Task: estimate the HSE result for CuZn2GaTe4 (space group I-42m).
Answer: theoretical band gap 1.77 eV

Task: estimate the r2SCAN+rVV10 result for Ga3P4 (space group P1, No. 1) (non-spin-polarized).
Answer: density 4.03 g/cm³, cohesive energy 3.73 eV/atom and states at Fermi level 0.075 per eV per atom

Q: What does r2SCAN+rVV10 give for monoclinic WO2?
A: The formation energy is -2.14 eV/atom.
In experiments on it, the formation enthalpy is -589.5 kJ/mol (298.15 K).

Task: estimate the r2SCAN+U result for K2Mn7Fe4O20(OH)2 (space group Cm).
Answer: bulk modulus 150 GPa

Task: estimate the r²SCAN result for FeIn2Si (space group Cmcm, No. 63).
Answer: formation energy 0.15 eV/atom

Task: estimate the PBEsol+DMFT at 600 K, paramagnetic result for Ba8Sc2Cr4Hf5V2As2O20 (space group P4/mmm, No. 123) (double counting: following, bands: pbesol, kelvin: 600).
Answer: paramagnet's gap by DMFT 0.0 eV, lasting local moment by DMFT 1.91 μB and instantaneous local moment by DMFT 2.74 μB

Q: What does r²SCAN give for Sr6Ge (space group P2_1/c, No. 14)?
A: The volume is 47.7 Å³/atom.

Q: What does HSE give for BaPbZr2O6 (space group Imm2, No. 44)?
A: The theoretical least direct gap is 5.06 eV.

Task: estimate the r²SCAN result for LuMgFe4Si4 (space group P4/mmm, No. 123).
Answer: bulk modulus 124 GPa

Task: estimate the r2SCAN+rVV10 result for Ni3CuGeSi3 (space group Pm, No. 6).
Answer: density 6.58 g/cm³, energy above competing phases 102 meV/atom, cohesive energy 4.94 eV/atom and states at Fermi level 0.29 per eV per atom

Q: What does r2SCAN+rVV10 give for Cs4TeS (space group I-4m2)?
A: The density is 2.64 g/cm³, the energy above competing phases is 211 meV/atom and the cohesive energy is 2.51 eV/atom.

Task: estimate the r2SCAN+rVV10 result for BaB2C4 (space group Cmcm, No. 63).
Answer: volume 13.3 Å³/atom

Q: What does r2SCAN+U give for LaCoO3 (space group Pnma, No. 62)?
A: The largest altermagnetic splitting is 0.21 eV and the mean altermagnetic splitting is 0.022 eV.

Task: estimate the HSE result for Li2CaC4 (space group Pnma).
Answer: theoretical band gap 4.16 eV

Task: estimate the r²SCAN result for delta-AlO(OH) (space group Pmn2_1, No. 31).
Answer: shear modulus 147 GPa and Young's modulus 344 GPa
Measurements on it find a shear modulus of 145.2 GPa (single crystal, Brillouin scattering).

Task: estimate the GGA-PBEsol result for Co3Rh5 (space group P6_3/mmc, No. 194) (remark: the magnetic order is undecided).
Answer: magnetic moment 0.00 μB/atom

Q: What does r²SCAN give for Sr2ZnO2(SeO4) (space group P21/c)?
A: The formation energy is -2.01 eV/atom.

Q: What does HSE give for GaGe2As (space group Pmn21)?
A: The theoretical least direct gap is 0.96 eV.

Task: estimate the r2SCAN+U result for CuFeNbO6 (space group P222, No. 16).
Answer: largest atomic moment 3.36 μB, magnetisation 0.00 T and lead of parallel spins over the best other order -13 meV per magnetic atom

Q: What does r²SCAN give for Ga2B (space group I4/mmm, No. 139)?
A: The formation energy is 0.27 eV/atom.

Task: estimate the r2SCAN+U result for CuMnTeO4F2 (space group Pna2_1, No. 33).
Answer: theoretical band gap 0.74 eV

Q: What does GGA-PBEsol give for the (201) face of LaCo4Ru (space group Cmmm, No. 65)?
A: The work function is 3.82 eV.

Task: estimate the GGA-PBEsol result for antiperovskite Co3SnC.
Answer: bulk modulus 239 GPa

Q: What does r2SCAN+U give for SrTi11O20 (space group P-1, No. 2)?
A: The density is 4.34 g/cm³ and the energy above competing phases is 4 meV/atom.

Q: What does r²SCAN give for AgInS2 (space group I41/amd)?
A: The shear modulus is 29 GPa and the Young's modulus is 76 GPa.

Q: What does r2SCAN+U give for Al2VO4 (space group R-3m, No. 166)?
A: The magnetic moment is 0.00 μB/atom.

Task: estimate the the learned potential PET-MAD, at its own relaxed structure and not DFT's result for SrIn4 (space group I4/mmm, No. 139).
Answer: volume in a learned potential, at its own relaxed structure 29.00 Å³ per atom, formation energy in a learned potential, at its own relaxed structures -0.413 eV per atom and energy above rivals in a learned potential, at its own relaxed structures -14 meV per atom

Task: estimate the HSE result for Mn2CrTeS2 (space group Ibam, No. 72).
Answer: theoretical band gap 2.03 eV

Q: What does r²SCAN give for the (010) face of VCrMn4Co6B6 (space group Pm, No. 6)?
A: The surface energy is 2.98 J/m2.

Q: What does r²SCAN give for PrNiGe3 (space group Cmmm, No. 65)?
A: The formation energy is -0.63 eV/atom.

Q: What does r²SCAN give for LaMoGa (space group Pmma, No. 51) (remark: the magnetic order is undecided)?
A: The magnetic moment is 0.03 μB/atom.

Task: estimate the PBEsol+DMFT at 600 K with a fixed double counting, paramagnetic result for Cr4CH3 (space group Pm-3m, No. 221) (double counting: fixed, bands: pbesol, kelvin: 600).
Answer: paramagnet's gap by DMFT 0.0 eV, mass enhancement by DMFT 1.84, electronic heat capacity coefficient γ by DMFT, per formula unit 26.8 mJ/(mol K²), paramagnet's largest lasting local moment along one axis by DMFT 1.23 μB and largest instantaneous local moment along one axis by DMFT 2.49 μB